{"compound": "NaO", "space_group": "P63/mmc", "method": "HSE06 hybrid DFT", "calculated E_gap [eV]": 3.89}
{"compound": "MgGeF6", "space_group": "Fm-3m", "system": "on the lattice of MgTiF6", "method": "r2SCAN meta-GGA", "mean nearest-neighbor separation [Å]": 1.838, "average distance from the Ge site to its 6 nearest neighbors [Å]": 1.810}
{"compound": "CaCdO2", "space_group": "Pnma", "method": "DFT (PBEsol)", "calculated lowest direct band-gap energy E_dir [eV]": 0.858, "lab value": "Cd0.5Ca0.5O (alloy, Fm-3m): optical gap = 2.83 eV"}
{"compound": "SrMg2SbBi", "space_group": "P3m1", "method": "r2SCAN meta-GGA", "conduction-band effective mass [m_e]": 0.31}
{"compound": "CdHgZn2Te4", "space_group": "P-42m", "method": "HSE06 hybrid DFT", "atomic volume [Å^3/atom]": 32.0}
{"compound": "beta-Si3N4", "space_group": "P63/m", "system": "+1.5% biaxial strain in the (0001) plane, other dimensions held", "method": "r2SCAN meta-GGA", "calculated E_gap [eV]": 5.06, "lab value": "unstrained Si3N4 (amorphous): band gap = 5.0 eV (298 K)"}
{"compound": "Cs2AuCuSe2", "space_group": "C2/m", "method": "DFT (PBEsol)", "θ_D from the mean sound velocity [K]": 108.6}
{"compound": "Zn3V2O8", "space_group": "P-1", "system": "at 5 GPa", "method": "HSE06 hybrid DFT", "calculated lowest direct band-gap energy E_dir [eV]": 4.367, "lab value": "Zn3V2O8 (Cmce) at ambient pressure: band gap = 2.96 eV (powder, UV-vis absorption edge with integrating sphere)"}
{"compound": "Ti2WC2", "space_group": "Cm", "method": "TM", "density of states within about 0.4 eV of the Fermi energy [states/eV per atom]": 0.318}
{"compound": "PtNi3O6", "space_group": "R3", "system": "+3% biaxial strain in the (0001) plane, other dimensions held", "method": "LDA+U", "maximum site-projected spin moment [Bohr magnetons]": 1.654}
{"compound": "RbNaZnO2", "space_group": "I4mm", "method": "DFT-LDA", "remark": "doubtful", "hole effective mass (harmonic mean over directions) [m_e]": 1.640}
{"compound": "Y3AuZn2", "space_group": "P4/mmm", "method": "r2SCAN+SOC", "density of states within about 0.2 eV of the Fermi energy [states/eV per atom]": 0.673}